First-principles data

Calculations on silicon dioxide [No. 63] (+1% biaxial strain in the (100) plane) with HSE06@PBE yield a theoretical E<sub>g</sub> of 7.2 eV. When unstrained SiO2 (phase not stated) is measured, the band gap is 9.0 eV (indirect).
Calculations on PbSi<sub>9</sub> [No. 160] with r²SCAN+rVV10 yield a theoretical E<sub>g</sub> of 0.0 eV.
With PBEsol, we obtain for Ti<sub>2</sub>HfPb<sub>3</sub>O<sub>9</sub> [No. 6] a theoretical E<sub>g</sub> of 2.0 eV.
With HSE06@PBE, we obtain for a nanosheet of boron nitride a theoretical E<sub>g</sub> of 5.6 eV.
Calculations on Hf<sub>3</sub>S<sub>4</sub>Se<sub>2</sub> [No. 8] with HSE06@PBE yield a theoretical E<sub>g</sub> of 1.5 eV.
With GW (G0W0 from PBEsol), we obtain for SnHf<sub>2</sub>O<sub>6</sub> [No. 164] a theoretical E<sub>g</sub> of 3.9 eV.
Calculations on GeSiC [No. 44] (+2% biaxial strain in the (001) plane, other dimensions held) with GFN1-xTB (tight binding) (remark: doubtful: so small a gap may close between the k-points) yield a theoretical E<sub>g</sub> of 0.1 eV.
Calculations on Ga<sub>3</sub>InTeSe<sub>3</sub> [No. 156] with r²SCAN+D4 yield a theoretical E<sub>g</sub> of 0.3 eV.
Calculations on alpha-GeTe [R3m] (+1.5% biaxial strain in the (0001) plane, other dimensions held) with HSE06@PBE yield a theoretical E<sub>g</sub> of 0.8 eV. When unstrained GeTe (distorted rock salt, R3m) is measured, the band gap is 0.6 eV.
With SCAN, we obtain for Si<sub>5</sub>C<sub>4</sub>Ge [No. 44] (-0.75% biaxial strain in the (001) plane) a theoretical E<sub>g</sub> of 0.0 eV.
Calculations on Sn<sub>3</sub>HfO<sub>8</sub> [No. 115] with HSE06@PBE yield a theoretical E<sub>g</sub> of 2.8 eV.
With HSE06, we obtain for NbTa<sub>2</sub>K<sub>3</sub>O<sub>9</sub> [No. 123] a theoretical E<sub>g</sub> of 2.9 eV.
Calculations on CuP<sub>2</sub>BiSe<sub>6</sub> [No. 163] (+1.5% uniaxial strain along [11-20]) with HSE06 yield a theoretical E<sub>g</sub> of 1.5 eV. Measurements on unstrained CuP2BiSe6 (P-31c) find a band gap of 1.2 eV (powder, 295 K, diffuse reflectance).
With WC, we obtain for rutile-type nickel(II) fluoride (remark: not the ground state) a theoretical E<sub>g</sub> of 0.6 eV. In the lab, it shows a band gap of 9.0 eV.
Calculations on Pb<sub>2</sub>GeSiO<sub>8</sub> [No. 35] with PBEsol yield a theoretical E<sub>g</sub> of 0.0 eV.
With AM05, we obtain for Ta<sub>2</sub>S<sub>5</sub> [No. 65] (at 1.5 GPa) a theoretical E<sub>g</sub> of 0.0 eV.